Relaxed structures from a DFT study of La on Mo's site in MoTe2 (P63/mmc)

They can include metastable forms and reference structures, such as a clean host or a free molecule. Learned potentials proposed many of the starting structures, and made any amorphous part.

A periodic cell (LaMo17Te36, atomic moments summing to 2.6 μB), relaxed in HSE06 with forces of up to 0.10 eV/Å left:
54
Lattice="10.6266 0 0 5.3133 9.2029 0 0 0 14.1809" pbc="T T T"
Te 2.021 0.879 1.621
Te 8.625 0.893 1.613
Te 10.626 4.39 1.628
Te 5.323 0.998 1.695
Te 8.894 7.186 1.713
Te 12.379 7.191 1.697
Te 3.505 4.07 1.812
Te 7.106 4.076 1.81
Te 5.308 7.189 1.819
Mo 3.658 1.96 3.542
Mo 6.968 1.968 3.537
La 10.623 2.041 3.54
Mo 5.301 5.104 3.542
Mo 8.852 5.245 3.541
Mo 12.384 5.256 3.541
Mo 7.202 8.111 3.542
Mo 14.04 8.119 3.545
Mo 10.643 8.193 3.541
Te 3.506 4.069 5.271
Te 7.107 4.072 5.268
Te 5.311 7.188 5.269
Te 5.33 0.996 5.386
Te 8.898 7.18 5.37
Te 12.377 7.183 5.387
Te 2.024 0.876 5.457
Te 8.629 0.889 5.467
Te 10.626 4.381 5.46
Te 3.545 2.046 8.867
Te 7.083 2.048 8.868
Te 10.628 2.045 8.861
Te 5.311 5.112 8.856
Te 8.85 5.112 8.867
Te 12.4 5.114 8.867
Te 7.082 8.176 8.868
Te 10.625 8.179 8.862
Te 14.17 8.178 8.868
Mo 1.774 1.027 10.633
Mo 5.317 1.023 10.632
Mo 8.864 1.029 10.633
Mo 3.552 4.098 10.633
Mo 7.079 4.099 10.633
Mo 10.631 4.094 10.632
Mo 5.316 7.152 10.632
Mo 8.86 7.162 10.633
Mo 12.399 7.164 10.633
Te 3.545 2.047 12.399
Te 7.083 2.047 12.398
Te 10.627 2.046 12.404
Te 5.311 5.112 12.41
Te 8.851 5.113 12.398
Te 12.4 5.114 12.399
Te 7.082 8.176 12.399
Te 10.625 8.179 12.403
Te 14.17 8.178 12.397

A periodic cell (LaMo17Te36, charge +1), relaxed in DD-RSH-CAM with forces of up to 0.13 eV/Å left:
54
Lattice="10.6266 0 0 5.3133 9.2029 0 0 0 14.1809" pbc="T T T"
Te 2.001 0.881 1.619
Te 8.643 0.896 1.63
Te 5.315 0.992 1.576
Te 10.622 4.374 1.627
Te 12.364 7.178 1.584
Te 3.456 4.043 1.74
Te 8.918 7.193 1.655
Te 7.118 4.07 1.773
Te 5.31 7.191 1.773
Mo 6.888 1.939 3.467
Mo 3.733 1.964 3.481
Mo 5.248 5.067 3.469
Mo 8.852 5.271 3.487
Mo 12.424 5.315 3.489
Mo 7.225 8.097 3.475
Mo 13.986 8.062 3.463
Mo 10.671 8.209 3.492
La 10.643 2.054 3.569
Te 3.476 4.05 5.238
Te 7.095 4.061 5.193
Te 5.3 7.174 5.187
Te 8.916 7.192 5.331
Te 2.087 0.854 5.435
Te 8.565 0.854 5.419
Te 5.333 0.998 5.398
Te 10.639 4.442 5.45
Te 12.388 7.19 5.393
Te 3.547 2.049 8.889
Te 7.081 2.049 8.89
Te 10.624 2.042 8.87
Te 5.313 5.112 8.873
Te 8.845 5.114 8.887
Te 12.405 5.114 8.886
Te 7.08 8.171 8.887
Te 10.625 8.181 8.887
Te 14.174 8.177 8.887
Mo 10.632 4.089 10.649
Mo 1.771 1.027 10.651
Mo 5.318 1.026 10.663
Mo 8.865 1.029 10.656
Mo 3.553 4.1 10.66
Mo 7.08 4.099 10.661
Mo 5.316 7.149 10.66
Mo 8.859 7.161 10.661
Mo 12.405 7.162 10.659
Te 3.535 2.043 12.419
Te 7.087 2.044 12.424
Te 10.627 2.045 12.426
Te 5.311 5.109 12.437
Te 8.856 5.107 12.42
Te 12.395 5.108 12.419
Te 7.079 8.179 12.419
Te 10.629 8.176 12.42
Te 14.171 8.18 12.422

A periodic cell (LaMo17Te36, atomic moments summing to 0.9 μB), relaxed in DD-RSH-CAM with forces of up to 0.16 eV/Å left:
54
Lattice="10.6266 0 0 5.3133 9.2029 0 0 0 14.1809" pbc="T T T"
Te 2.032 0.876 1.603
Te 8.624 0.894 1.624
Te 5.331 0.997 1.643
Te 10.629 4.398 1.609
Te 12.373 7.195 1.65
Te 8.896 7.183 1.715
Te 3.47 4.053 1.795
Te 7.092 4.064 1.815
Te 5.289 7.183 1.822
Mo 6.926 1.943 3.539
Mo 3.712 1.951 3.537
La 10.649 2.053 3.543
Mo 5.257 5.077 3.539
Mo 8.843 5.243 3.54
Mo 12.399 5.306 3.54
Mo 7.197 8.106 3.538
Mo 13.993 8.104 3.539
Mo 10.659 8.208 3.54
Te 3.471 4.052 5.282
Te 7.091 4.063 5.262
Te 5.29 7.182 5.257
Te 5.33 0.995 5.435
Te 8.896 7.181 5.363
Te 12.375 7.194 5.429
Te 2.042 0.871 5.478
Te 8.617 0.889 5.462
Te 10.629 4.401 5.48
Te 5.312 5.111 8.85
Te 3.545 2.047 8.868
Te 7.083 2.047 8.868
Te 10.628 2.044 8.858
Te 8.848 5.111 8.866
Te 12.402 5.112 8.866
Te 7.08 8.173 8.867
Te 10.623 8.179 8.864
Te 14.171 8.178 8.866
Mo 1.774 1.026 10.636
Mo 5.318 1.023 10.637
Mo 8.865 1.029 10.635
Mo 3.555 4.098 10.636
Mo 7.077 4.098 10.636
Mo 10.63 4.092 10.635
Mo 5.316 7.148 10.635
Mo 8.858 7.16 10.635
Mo 12.4 7.163 10.634
Te 3.544 2.046 12.405
Te 7.085 2.046 12.405
Te 10.628 2.045 12.413
Te 5.312 5.111 12.421
Te 8.849 5.111 12.404
Te 12.402 5.113 12.402
Te 7.08 8.173 12.405
Te 10.624 8.177 12.407
Te 14.171 8.177 12.403

A periodic cell (LaMo17Te36, charge -1, atomic moments summing to 1.8 μB), relaxed in DD-RSH-CAM with forces of up to 0.11 eV/Å left:
54
Lattice="10.6266 0 0 5.3133 9.2029 0 0 0 14.1809" pbc="T T T"
Te 2.02 0.879 1.602
Te 8.631 0.895 1.619
Te 10.626 4.388 1.602
Te 5.327 0.996 1.685
Te 8.892 7.18 1.706
Te 12.376 7.187 1.689
Te 3.493 4.062 1.825
Te 7.11 4.07 1.814
Te 5.308 7.193 1.816
Mo 3.675 1.945 3.542
Mo 6.966 1.968 3.542
La 10.648 2.064 3.542
Mo 5.304 5.108 3.542
Mo 8.844 5.254 3.543
Mo 12.38 5.276 3.543
Mo 7.203 8.102 3.541
Mo 14.043 8.117 3.542
Mo 10.638 8.191 3.542
Te 3.494 4.061 5.26
Te 7.11 4.069 5.269
Te 5.309 7.193 5.269
Te 5.326 0.994 5.399
Te 8.892 7.18 5.378
Te 12.378 7.186 5.396
Te 2.022 0.878 5.478
Te 8.632 0.895 5.464
Te 10.625 4.384 5.485
Te 5.312 5.112 8.845
Te 3.546 2.048 8.862
Te 7.081 2.047 8.862
Te 10.628 2.046 8.854
Te 8.848 5.112 8.861
Te 12.402 5.113 8.859
Te 7.08 8.175 8.862
Te 10.624 8.181 8.857
Te 14.17 8.179 8.86
Mo 1.775 1.027 10.632
Mo 5.317 1.024 10.634
Mo 8.863 1.029 10.632
Mo 3.554 4.098 10.632
Mo 7.077 4.099 10.633
Mo 10.631 4.095 10.631
Mo 5.316 7.149 10.632
Mo 8.859 7.161 10.632
Mo 12.4 7.163 10.63
Te 3.544 2.047 12.405
Te 7.084 2.047 12.404
Te 10.628 2.046 12.409
Te 5.312 5.112 12.419
Te 8.849 5.112 12.402
Te 12.402 5.114 12.402
Te 7.08 8.174 12.403
Te 10.625 8.177 12.407
Te 14.169 8.177 12.402

A periodic cell (LaMo17Te36, charge -2, atomic moments summing to 0.9 μB), relaxed in DD-RSH-CAM with forces of up to 0.12 eV/Å left:
54
Lattice="10.6266 0 0 5.3133 9.2029 0 0 0 14.1809" pbc="T T T"
Te 1.999 0.885 1.579
Te 8.65 0.907 1.598
Te 10.624 4.372 1.6
Te 5.338 0.995 1.684
Te 12.385 7.203 1.69
Te 3.468 4.049 1.843
Te 7.093 4.074 1.818
Te 5.302 7.175 1.812
Te 8.877 7.178 1.754
Mo 3.651 1.9 3.542
Mo 6.984 1.969 3.542
La 10.645 2.055 3.543
Mo 5.281 5.1 3.542
Mo 8.864 5.201 3.543
Mo 12.341 5.287 3.544
Mo 14.06 8.126 3.543
Mo 7.147 8.152 3.542
Mo 10.656 8.208 3.542
Te 3.469 4.048 5.242
Te 7.093 4.073 5.264
Te 5.303 7.175 5.275
Te 8.878 7.177 5.331
Te 5.339 0.994 5.399
Te 12.385 7.202 5.395
Te 2.001 0.884 5.503
Te 8.652 0.907 5.486
Te 10.624 4.369 5.487
Te 5.311 5.111 8.843
Te 3.547 2.046 8.861
Te 7.083 2.047 8.861
Te 10.629 2.046 8.854
Te 8.848 5.111 8.859
Te 12.402 5.114 8.858
Te 7.081 8.173 8.859
Te 10.623 8.178 8.854
Te 14.171 8.178 8.858
Mo 1.777 1.024 10.633
Mo 5.318 1.022 10.634
Mo 8.864 1.028 10.633
Mo 3.554 4.098 10.633
Mo 7.077 4.098 10.633
Mo 10.63 4.096 10.633
Mo 5.316 7.148 10.633
Mo 8.858 7.16 10.633
Mo 12.399 7.163 10.632
Te 3.545 2.045 12.408
Te 7.085 2.046 12.407
Te 10.629 2.045 12.411
Te 5.311 5.11 12.423
Te 8.849 5.111 12.406
Te 12.402 5.114 12.405
Te 7.081 8.173 12.407
Te 10.624 8.176 12.412
Te 14.171 8.177 12.405

A periodic cell (LaMo17Te36, charge -3), relaxed in DD-RSH-CAM:
54
Lattice="10.6266 0 0 5.3133 9.2029 0 0 0 14.1809" pbc="T T T"
Te 1.969 0.894 1.596
Te 8.632 0.897 1.601
Te 10.612 4.331 1.599
Te 5.305 1 1.74
Te 12.371 7.167 1.746
Te 3.496 4.064 1.838
Te 7.093 4.071 1.819
Te 5.299 7.18 1.82
Te 8.858 7.162 1.772
Mo 3.588 1.951 3.552
Mo 6.999 1.981 3.55
La 10.609 2.033 3.55
Mo 5.302 5.109 3.552
Mo 8.861 5.171 3.551
Mo 12.339 5.197 3.551
Mo 14.074 8.14 3.553
Mo 7.135 8.155 3.552
Mo 10.623 8.181 3.552
Te 3.495 4.064 5.265
Te 7.093 4.07 5.281
Te 5.299 7.179 5.286
Te 8.858 7.161 5.33
Te 5.305 0.999 5.363
Te 12.371 7.165 5.357
Te 1.971 0.893 5.506
Te 8.631 0.895 5.503
Te 10.612 4.329 5.506
Te 5.313 5.114 8.848
Te 3.547 2.048 8.863
Te 7.082 2.048 8.865
Te 10.629 2.047 8.86
Te 8.85 5.114 8.862
Te 12.402 5.114 8.861
Te 7.082 8.175 8.862
Te 10.624 8.18 8.858
Te 14.171 8.179 8.862
Mo 1.779 1.025 10.639
Mo 5.316 1.024 10.641
Mo 8.86 1.027 10.639
Mo 3.554 4.098 10.64
Mo 7.079 4.099 10.64
Mo 10.63 4.099 10.64
Mo 5.316 7.151 10.639
Mo 8.858 7.16 10.639
Mo 12.4 7.162 10.638
Te 3.545 2.047 12.419
Te 7.084 2.047 12.417
Te 10.629 2.047 12.418
Te 5.314 5.112 12.431
Te 8.85 5.114 12.417
Te 12.403 5.115 12.416
Te 7.082 8.176 12.417
Te 10.625 8.177 12.42
Te 14.17 8.177 12.414

A periodic cell (LaMo17Te36, charge -1), relaxed in DD-RSH-CAM with forces of up to 0.13 eV/Å left:
54
Lattice="10.6266 0 0 5.3133 9.2029 0 0 0 14.1809" pbc="T T T"
Te 2.046 0.885 1.602
Te 8.636 0.898 1.625
Te 5.352 1 1.63
Te 10.645 4.4 1.604
Te 12.386 7.212 1.643
Te 3.443 4.036 1.807
Te 7.093 4.069 1.831
Te 5.293 7.17 1.836
Te 8.899 7.187 1.769
Mo 3.748 1.936 3.541
Mo 6.915 1.949 3.541
La 10.664 2.062 3.542
Mo 5.231 5.057 3.542
Mo 8.875 5.196 3.542
Mo 12.398 5.336 3.542
Mo 14.002 8.09 3.543
Mo 7.164 8.151 3.542
Mo 10.695 8.232 3.542
Te 3.443 4.035 5.277
Te 7.093 4.068 5.251
Te 5.294 7.169 5.25
Te 8.9 7.185 5.315
Te 12.386 7.211 5.442
Te 2.048 0.884 5.48
Te 8.635 0.897 5.459
Te 5.352 0.999 5.453
Te 10.644 4.398 5.482
Te 5.311 5.112 8.843
Te 3.546 2.047 8.864
Te 7.083 2.048 8.863
Te 10.628 2.046 8.853
Te 8.847 5.112 8.859
Te 12.401 5.114 8.861
Te 7.079 8.173 8.86
Te 10.621 8.18 8.858
Te 14.172 8.18 8.859
Mo 1.774 1.025 10.632
Mo 5.318 1.024 10.634
Mo 8.864 1.029 10.632
Mo 3.555 4.099 10.632
Mo 7.076 4.099 10.632
Mo 10.629 4.096 10.632
Mo 5.315 7.148 10.632
Mo 8.856 7.16 10.632
Mo 12.4 7.165 10.63
Te 3.544 2.047 12.403
Te 7.086 2.048 12.404
Te 10.628 2.046 12.41
Te 5.312 5.111 12.421
Te 8.847 5.112 12.404
Te 12.402 5.115 12.4
Te 7.079 8.173 12.405
Te 10.623 8.176 12.406
Te 14.171 8.178 12.402

A periodic cell (LaMo17Te36, atomic moments summing to 2.7 μB), relaxed in DD-RSH-CAM with forces of up to 0.11 eV/Å left:
54
Lattice="10.6266 0 0 5.3133 9.2029 0 0 0 14.1809" pbc="T T T"
Te 2.019 0.879 1.611
Te 8.628 0.895 1.606
Te 10.625 4.39 1.62
Te 5.324 1 1.686
Te 8.894 7.186 1.707
Te 12.38 7.191 1.69
Te 3.502 4.07 1.81
Te 7.107 4.074 1.808
Te 5.306 7.189 1.815
Mo 3.657 1.956 3.542
Mo 6.97 1.966 3.538
La 10.627 2.043 3.541
Mo 5.301 5.104 3.542
Mo 8.85 5.245 3.542
Mo 12.381 5.257 3.542
Mo 7.2 8.11 3.542
Mo 14.04 8.121 3.546
Mo 10.644 8.194 3.542
Te 3.504 4.067 5.273
Te 7.106 4.07 5.272
Te 5.31 7.188 5.273
Te 5.331 0.997 5.395
Te 8.897 7.179 5.376
Te 12.379 7.183 5.396
Te 2.024 0.875 5.465
Te 8.631 0.891 5.477
Te 10.625 4.38 5.47
Te 5.312 5.111 8.848
Te 3.545 2.046 8.863
Te 7.083 2.047 8.864
Te 10.628 2.045 8.855
Te 8.85 5.112 8.862
Te 12.401 5.114 8.862
Te 7.082 8.176 8.864
Te 10.625 8.179 8.858
Te 14.17 8.178 8.864
Mo 1.774 1.028 10.633
Mo 5.317 1.024 10.632
Mo 8.865 1.03 10.632
Mo 3.554 4.098 10.632
Mo 7.078 4.099 10.633
Mo 10.631 4.094 10.632
Mo 5.317 7.15 10.632
Mo 8.86 7.162 10.632
Mo 12.4 7.164 10.633
Te 3.545 2.047 12.402
Te 7.083 2.047 12.401
Te 10.628 2.047 12.409
Te 5.311 5.112 12.416
Te 8.85 5.113 12.401
Te 12.4 5.114 12.402
Te 7.081 8.176 12.402
Te 10.625 8.18 12.406
Te 14.171 8.178 12.4
